Computed values

monoclinic Hf₂N₄TiZr (space group #12), uniaxial strain ∥ [100]: +2%; WC; calculated band gap Eg 0.00 eV
tetragonal Cs₂F₄O₂Te (space group #139), at a pressure of 1 GPa; B3PW91; calculated band gap Eg 5.62 eV
tetragonal HfIr₅Sn₄ (space group #123); vdW-DF-C09; calculated band gap Eg 0.00 eV
tetragonal GaGePt₆ (space group #121), (001) biaxial strain, ε = +0.8%; r2SCAN+SOC; calculated band gap Eg 0.00 eV
Pt2Pb5 (space group R-3m); r2SCAN; calculated band gap Eg 0.00 eV
hexagonal AgLiSi₂ (space group #187); optPBE-vdW; calculated band gap Eg 0.00 eV
Mg5SSeTe3 (space group R3m); LDA; calculated band gap Eg 1.64 eV
monoclinic As₃MoPRe (space group #8); r2SCAN; calculated band gap Eg 0.00 eV
orthorhombic Al₃CoCuPt (space group #25); PBEsol; calculated band gap Eg 0.00 eV
tetragonal RhV (space group #123), under +3.38% shear between [110] and [001]; GW (G0W0@PBEsol); calculated band gap Eg 0.00 eV
orthorhombic SV₂Zr (space group #63), with the lattice vectors of ZrTi₂S; r2SCAN+SOC; calculated band gap Eg 0.00 eV
orthorhombic Ni₃SbSn₂ (space group #63); HSE06; calculated band gap Eg 0.00 eV
tetragonal TaV₄Zr (space group #119); HSE06; calculated band gap Eg 0.00 eV
trigonal Pt₂Se₅Te₃Zr₂ (space group #156), (0001) biaxial strain, ε = -2.4%; r2SCAN+D3(BJ); calculated band gap Eg 0.00 eV
CdHgS2 (space group Pna21), +1.5% biaxial strain in the (001) plane, other dimensions held; r2SCAN+SOC; calculated band gap Eg 0.66 eV
monoclinic Ba₂Bi₂O₇ (space group #12); HSE06; calculated band gap Eg 2.85 eV
monoclinic MoTe₈W₃ (space group #6); HSE06+D3(BJ); calculated band gap Eg 0.00 eV
trigonal BiCl₆KMg (space group #149), at a pressure of 3 GPa; SCAN0; calculated band gap Eg 5.82 eV
trigonal F₆LiRbSn (space group #149); MS2; calculated band gap Eg 6.22 eV
orthorhombic C₄N₄NbTa₆W (space group #42); HSE12; calculated band gap Eg 0.00 eV
trigonal Ce₂H₂STe (space group #164); MS1; calculated band gap Eg 0.00 eV
orthorhombic MgS₄Ta₂ (space group #44), at a pressure of 4 GPa; B3PW91; calculated band gap Eg 1.03 eV
sinoite (disilicon dinitride oxide); r2SCAN; calculated band gap Eg 5.63 eV
hexagonal FeSb₂Zr₆ (space group #189); HISS; calculated band gap Eg 0.00 eV
tetragonal C₄CoN₄Se₄Zn (space group #82); HSE06; calculated band gap Eg 3.38 eV
tetragonal manganese distannide (space group #123); r2SCAN (remark: not the ground state); calculated band gap Eg 0.00 eV
monoclinic CdHf₄Mg₃Pd₆ (space group #6); rVV10; calculated band gap Eg 0.00 eV
monoclinic Au₄HfZn (space group #12); HISS; calculated band gap Eg 0.00 eV
triclinic As₂Cu₃O₈ (space group #2), -2.25% axial strain along [100] at fixed cross-section; HSE06 (remark: not the ground state); calculated band gap Eg 3.32 eV
trigonal Co₈NiPt (space group #156); r2SCAN; calculated band gap Eg 0.00 eV
famatinite-type In3GaAs4 (space group I-42m), -3% uniaxial strain along [001]; HSE06; calculated band gap Eg 0.50 eV; vs experimental value: unstrained In3GaAs4 (alloy, F-43m): band gap = 0.57 eV (13 K, photoluminescence)
monoclinic Cl₄H₂Pb₂ (space group #14); GW (G0W0@r2SCAN); calculated band gap Eg 2.06 eV